Simulation summary

W2Fe3Si in P63/mmc, hexagonal, Hf substituting for W, Hf doping level: 8.33% / r2SCAN / density of states within about 0.4 eV of the Fermi level: 0.508 states/eV per atom / spin polarisation near the Fermi level: 21.90 % / net spin moment of the cell: 44.51 μB / largest spin moment on one atom: 2.542 μB
Ta2TiCr3P3 in Amm2 / HSE12s / volume: 12.7 Å³/atom
Rb2RuI6(111) slab in Fm-3m, cubic, 19.1 Å thick film / r2SCAN (remark: doubtful: the run may have ended in a false, metastable or unconverged electronic or spin state) / calculated band gap: 0.00 eV
MoReS2Te2 in Cm / rVV10 / volume: 22.4 Å³/atom
Sr2IrPt3Al4 in P-4m2, tetragonal, neutral vacant Pt site (4-fold site), 30-atom cell, μi = μi(pure element) / PET-OMAD-S (machine-learned potential) / formation energy: 2.57 eV
Rb2HOBr in P21/m, (010) surface, 11.0 Å film / HSE06 / distance between the film's outermost nuclei: 9.977 Å / shortest distance between two atoms: 0.957 Å
LiLuSTe in P3m1, trigonal, I substituting for Te, site fraction 1/9 / PBEsol (remark: doubtful: the moment doesn't fit the electron count, so bands are partly filled on this k-mesh) / net spin moment of the cell: 0.665 μB / largest spin moment on one atom: 0.029 μB
In2Ga5P2As5 in Cm, monoclinic, neutral vacant Ga site (site 5 of 5), 42-atom cell, μi = μi(pure element) / PBEsol / formation energy: 3.18 eV
BaZn2AsSb in P4/nmm, tetragonal / r2SCAN / lattice constant a: 4.905 Å / lattice constant c: 10.16 Å / density: 6.317 g/cm³ / mean distance to the nearest neighbour: 2.836 Å / shortest distance between two atoms: 2.636 Å
Mg2GaBiO6 in R3, neutral Ga vacancy, 40-atom cell / PBEsol / calculated gap between filled and empty levels: 0.078 eV
CaAlSiO4F in C2/c, Bi substituting for Si, 1 in 4 / MVS / net spin moment of the cell: 0.998 μB / largest spin moment on one atom: 0.217 μB
YbCeSe3(100) slab in Cmcm, orthorhombic, 4.0 Å thick film / HSE06 / ionization energy: 5.50 eV
InGaSb2 in Pmc21, Al substituting for In, 1 in 8 / SCAN+rVV10 (remark: doubtful: it includes the strain energy of another functional's geometry) / substitution energy: -0.06 eV
Nb2MoNi(110) slab in P4/mmm, tetragonal, 9.1 Å thick film / MS-PBEl / work function: 4.37 eV
AlBAs2 in P-4m2, tetragonal, Se substituting for As (next to 2 Al and 2 B), site fraction 1/16 / r2SCAN / lattice constant a: 3.686 Å / lattice constant c: 10.67 Å / mean distance from the doped site to its 4 nearest neighbours: 2.369 Å / change in volume per atom: 0.379 %
B19 TiAu(100) slab, 9.2 Å thick film / PBEsol / net magnetic moment: 0.36 μB/atom
SrNiCuSi in R3m, (11-20) surface, 4.0 Å film / r2SCAN / surface energy: 1.22 J/m2
Y2LuScO6 in P-6m2, Cl substituting for O (next to 3 Lu), 1 in 18 / PBEsol / calculated gap between filled and empty levels: 0.000 eV
vanadium(IV) telluride in P-6m2, hexagonal, neutral vacant vanadium site (site 3 of 3), 36-atom cell, Te-rich growth conditions / r2SCAN+D3(BJ) (remark: doubtful: it includes the strain energy of another functional's geometry) / formation energy: 1.42 eV
Mn4Fe2Pt2PdNi in I4mm, tetragonal / N12 / density of states within about 0.4 eV of the Fermi level: 1.030 states/eV per atom / spin polarisation near the Fermi level: -8.80 % / largest spin moment on one atom: 3.588 μB
SrCoZnP(101) slab in P4/nmm, tetragonal, 10.6 Å thick film / PBEsol / mean distance to the nearest neighbour: 2.438 Å / distance between the film's outermost nuclei: 9.598 Å / shortest distance between two atoms: 2.088 Å
GaAl3N4 in Cc, monoclinic, neutral vacant N site (site 4 of 4), cell size N_atoms = 32 / PBEsol / calculated widest gap near the Fermi level: 1.919 eV / calculated gap between filled and empty levels: 0.000 eV; vs lab value: GaAl3N4 (alloy, P63mc): band gap 5.2 eV (film, doped, 295 K, photoluminescence)
Rh2B(010) slab in Pnma, orthorhombic, 3.8 Å thick film / WC / density of states within about 0.2 eV of the Fermi level: 1.436 states/eV per atom
Mo3SnS5Se3 in P3m1, trigonal, neutral antisite Sn on the S sublattice (site 1 of 5), cell size N_atoms = 36 / r2SCAN+rVV10 (remark: doubtful: the moment doesn't fit the electron count, so bands are partly filled on this k-mesh) / net spin moment of the cell: 1.241 μB / largest spin moment on one atom: 0.173 μB
P4N6O(010) slab in Pnnm, orthorhombic, 6.9 Å thick film / r2SCAN / electron affinity: 4.12 eV
Ti2TaC2N in P-3m1, trigonal, neutral antisite N on the C sublattice, cell size N_atoms = 24 / r2SCAN / density of states within about 0.4 eV of the Fermi level: 0.352 states/eV per atom
titanium(IV) telluride in P63mc, hexagonal, neutral vacant Te site (site 2 of 2), 24-atom cell, Te-rich growth conditions / HSE06+D3(BJ) (remark: doubtful: it includes the strain energy of another functional's geometry) / formation energy: 3.25 eV
LaRhC2 in P41, tetragonal, neutral vacant La site, 32-atom cell, μi = μi(pure element) / HSE06 (remark: doubtful: it includes the strain energy of another functional's geometry) / formation energy: 5.98 eV
Hf in Im-3m / MS0 / volume: 21.2 Å³/atom; vs lab value: Hf (P63/mmc): volume 22.35 Å³/atom (diffraction)
MgSc2In in Cmcm, orthorhombic, Pb substituting for In, site fraction 1/12 / HSE06 / density of states within about 0.4 eV of the Fermi level: 0.540 states/eV per atom
Ti3Ni13 in P-6m2, hexagonal / LDA (remark: doubtful: it includes the strain energy of another functional's geometry) / formation energy: -0.37 eV/atom
InAu7Ge2 in I4/mmm, tetragonal / PBEsol (remark: without LO-TO splitting) / highest zone-center phonon frequency: 174 cm-1